As measured, PbTiO3 (P4mm) has a volume of 12.63 Å³/atom (diffraction). Within GGA-PBEsol, tetragonal perovskite PbTiO<sub>3</sub> (remark: doubtful: it relaxed to a cell whose proportions differ from the given one's by over 8%) is found to have an atomic volume of 12.7 Å3/atom.
As measured, unstrained CsPbF3 (Pm-3m) has a volume of 21.77 Å³/atom (diffraction). Within WC, cubic CsPbF<sub>3</sub> (-1% biaxial strain in the (001) plane) is found to have an atomic volume of 22.3 Å3/atom.